First-principles data

Crystal  Symmetry  System  Theory  Remark  Result  measured
CaNb2O4  Pmma, #51  -  DFT-r2SCAN  -  heat of formation -2.87 eV per atom  -
Cu2ZnSiTe2Se2  C2, #5  lutetium incorporated on the silicon sublattice  a hydrogen-like model (on r2SCAN's band mass)  a hydrogen-like estimate  acceptor ionization energy ΔE_A from the valence band edge 0.05 eV; depth of the deepest CTL from the closest band edge 0.05 eV  -
ZrWMo  Imma  -  DFT-r2SCAN  -  elongation of the equilibrium crystal shape 1.01; Wulff shape flatness 1; Wulff-shape surface energy Σγ_hkl A_hkl/ΣA_hkl 2.95 J/m2; energy of formation of a 5 nm nanocrystal 0.288 eV per atom; ECS sphericity 0.98  -
Hf3GeN  Cmcm  -  DFT-r2SCAN  -  D_calc 12.82 g/cm^3; atomization energy per atom 6.77 eV per atom; total DOS at the Fermi energy 0.404 per eV per atom  -
(10-17) ilmenite-type CuVO3 surface  R-3, #148  -  DFT-r2SCAN  -  surface energy σ 0.62 J/m2  -
(011) ZnSnAsP surface  I212121, #24  -  DFT-r2SCAN  -  surface energy σ 0.74 J/m2  -
InRuO4  P21/c, #14  -  DFT-r2SCAN  -  D_calc 6.61 g/cm^3; energy relative to the most stable decomposition products 5 meV atom⁻¹; atomization energy per atom 4.71 eV per atom  -
FeCo4Ni4  I4/mmm, #139  -  DFT-r2SCAN  -  magnetic moment per atom 1.42 μB per atom  -
(01-12) CaSiF6 surface  R-3, #148  -  DFT-r2SCAN  -  IP 9.49 eV  -
HgIn2O4  Fd-3m, #227  -  DFT-r2SCAN  -  heat of formation -1.42 eV per atom  -
Y4N3  R-3m, #166  -  DFT-r2SCAN  -  magnetic moment per atom 0.00 μB per atom  -
Li3ScCl6  C2, #5  -  DFT-r2SCAN  -  heat of formation -2.22 eV per atom  -
thortveitite-type Sc2Ge2O7  -  -  HSEsol  -  V/N 12.2 A^3/atom  -
Sc2Ti2N3  C2/m  (001) surface  DFT-r2SCAN  -  surface energy σ 2.18 J/m2  -
(010) ScGeTe4 surface  Cmc21, #36  -  r2SCAN+rVV10  -  surface energy σ 0.20 J/m2  -
Sn2P2Se6  Pc, #7  -  r2SCAN+rVV10  -  V/N 26.2 A^3/atom  Sn2P2Se6 (P21/c): volume 25.23 Å³/atom (diffraction)
(01-15) LiNi3Ga4 surface  R-3m, #166  no spin  DFT-r2SCAN  -  vacuum work function 4.06 eV  -
Y7InCr8Te8O48  P-1  -  r2SCANh  -  calculated E_g 3.77 eV  -
Zn5SeS4  I-4m2, #119  -  DFT-r2SCAN  -  D_calc 4.39 g/cm^3; energy relative to the most stable decomposition products 6 meV atom⁻¹; atomization energy per atom 3.11 eV per atom  -
Ca7Ag16BiSe16  P-3m1, #164  -  r2SCANh  -  V/N 23.4 A^3/atom  -
Hf3V3N  Fd-3m, #227  -  r2SCAN+rVV10  -  D_calc 10.83 g/cm^3; energy relative to the most stable decomposition products 4 meV atom⁻¹; atomization energy per atom 6.28 eV per atom; total DOS at the Fermi energy 0.97 per eV per atom  -
Mn2CoB2  P4/mbm, #127  elements: metals  DFT-r2SCAN  -  lowest antisite pair formation energy 1.46 eV  -
MgRuB  Fddd, #70  -  r2SCAN+rVV10  -  modulus of rigidity 64 GPa; elastic modulus 171 GPa  -
Nb4AlC3  P63/mmc  neutral Al vacancy, Al-rich  DFT-r2SCAN  -  formation energy E_f 2.18 eV  -